| Formula | Space group | observed | Theory | Result |
|---|---|---|---|---|
| cinnabar-type mercury selenide | No. 154 | HgSe (F-43m): band gap = 0.0 eV (zero-gap material); HgSe (tiemannite, F-43m): density = 8.19 g/cm³ | HSE06+D3 | calculated direct gap E_g^dir 1.35 eV; crystal density 9.29 g/cm3; energy above the convex hull of competing phases -163 meV per atom |
| MgS2O7 (magnesium pyrosulfate) | No. 2 | - | HSE06 | calculated direct gap E_g^dir 7.87 eV |
| ZnHgSeS | No. 160 | - | HSE06 | calculated direct gap E_g^dir 1.19 eV; calculated SOC-corrected band gap 1.14 eV |
| Cu2CaO2 | No. 62 | - | HSE06 | calculated direct gap E_g^dir 2.95 eV |
| KCuS | Pnma | - | r²SCANh | calculated direct gap E_g^dir 2.70 eV; crystal density 2.53 g/cm3; energy above the convex hull of competing phases -27 meV per atom |
| BeGeAs2 | I-42d | - | HSE06 | calculated direct gap E_g^dir 1.69 eV; calculated SOC-corrected band gap 1.17 eV; crystal density 4.87 g/cm3; energy above the convex hull of competing phases -63 meV per atom |
| Mg2GaPN4 | Pc | - | HSE06 | calculated direct gap E_g^dir 5.23 eV |
| LaSF (lanthanum fluorosulfide) | No. 129 | band gap = 2.8 eV (optical absorption edge) | HSE06 | calculated direct gap E_g^dir 2.39 eV; calculated SOC-corrected band gap 2.32 eV |
| BeMgTe2 | No. 122 | - | r²SCANh | calculated direct gap E_g^dir 3.02 eV; calculated SOC-corrected band gap 2.76 eV; crystal density 4.34 g/cm3; energy above the convex hull of competing phases 39 meV per atom |
| TlTiO5As | No. 33 | - | HSE06 | calculated direct gap E_g^dir 4.37 eV; crystal density 5.65 g/cm3; energy above the convex hull of competing phases -39 meV per atom |
| ZnGa2GeN4 | I-42m | ZnGa2GeN4 (alloy, P63mc): band gap = 3.02 eV | HSE06 | calculated direct gap E_g^dir 2.99 eV; calculated SOC-corrected band gap 2.99 eV |
| TlIn3Se4 | I422 | - | HSE06 | calculated direct gap E_g^dir 0.62 eV |
| wurtzite-stannite MgCu2SiSe4 | - | density = 4.676 g/cm³ (orthorhombic, single crystal, calculated from X-ray cell) | HSE06+D3 | calculated direct gap E_g^dir 2.31 eV; crystal density 4.84 g/cm3; energy above the convex hull of competing phases 9 meV per atom |
| Cu2TiSe3 | C2/m | - | HSE06 | calculated direct gap E_g^dir 1.02 eV; calculated SOC-corrected band gap 0.80 eV |
| In5Sb3S3 | Pmm2 | - | HSE06 | calculated direct gap E_g^dir 0.44 eV |
| ordered Cd0.75Zn0.25S | No. 215 | - | r²SCAN+rVV10 | calculated direct gap E_g^dir 1.72 eV |
| ilmenite-type cadmium titanate | - | density = 5.8 g/cm³ (ilmenite); CdTiO3 (R-3): band gap = 4.0 eV (film, 151.04 nm, UV-Vis transmission), band gap = 4.03 eV (film, 174.85 nm, UV-Vis transmission) | HSE06+D3 | calculated direct gap E_g^dir 4.85 eV; calculated SOC-corrected band gap 4.75 eV; crystal density 6.02 g/cm3; energy above the convex hull of competing phases -29 meV per atom |
| Sr2OTe | No. 129 | - | HSE06 | calculated direct gap E_g^dir 2.84 eV; calculated SOC-corrected band gap 2.62 eV |
| ZrCuKSe3 | No. 63 | band gap = 0.9 eV (powder, diffuse reflectance) | HSE06 | calculated direct gap E_g^dir 1.02 eV |
| HfNF | P21/c | - | HSE06 | calculated direct gap E_g^dir 4.15 eV |
| Cu2ZnIn2Se5 | C2221 | - | HSE06 | calculated direct gap E_g^dir 1.02 eV; crystal density 5.53 g/cm3; energy above the convex hull of competing phases 2 meV per atom |
| Li3FeAl2O6 | C2/m | - | HSE06 | calculated direct gap E_g^dir 3.84 eV; crystal density 3.75 g/cm3; energy above the convex hull of competing phases 25 meV per atom |
| pyrochlore La2Hf2O7 | Fd-3m | density = 7.84 g/cm³ (pyrochlore); La2Hf2O7 (Fd-3m): band gap = 5.6 eV (film, photoconductivity) | HSE06 | calculated direct gap E_g^dir 5.95 eV; calculated SOC-corrected band gap 5.87 eV; crystal density 7.95 g/cm3; energy above the convex hull of competing phases -66 meV per atom |
| Al2BeSiN4 | No. 121 | - | HSE06 | calculated direct gap E_g^dir 4.69 eV |